First-principles data

formula  symmetry  system  functional  result  measured
SiO2: α-quartz with 2 C, 1 N and 1 H added, and 2 Si removed, structure 31d43c  -  -  Ours   (PBEsol)  ΔE vs. initial structure -0.23 eV  -
RbBaH3  R-3  -  an estimate of Eu²⁺'s light (r²SCAN+U ΔSCF and a learned potential's force constants)  estimated Eu²⁺ Stokes shift 0.49 eV; estimated FWHM of the Eu²⁺ emission band at 300 K 388 meV  -
Ba2ThO4  Pbam  -  DFT (PBEsol)  V/N 19 A^3/atom  -
CuAu I(100) surface  -  -  DFT (PBE)  surface energy γ 1.1 J m-2  -
Pb8Zn3F22  P1  -  r2SCAN meta-GGA  enthalpy of formation -2.6 eV atom⁻¹  -
TlSe-type TlInS2  I4/mcm  -  r²SCAN+rVV10  V/N 25 A^3/atom  TlInS2 (P63/mmc): volume 23.63 Å³/atom (diffraction)
threefold vacancy beside Sr in HfO2, 4 nm on 1 nm of SiO2 with a dipole of +0.2 V  -  -  DFT (PBEsol)  SiO2-equivalent thickness 1.90 nm  -
ZrCuSi2  P4/nmm  point defect V_Cu (q = 0), Cu-rich  r2SCAN meta-GGA  formation enthalpy 1.4 eV  -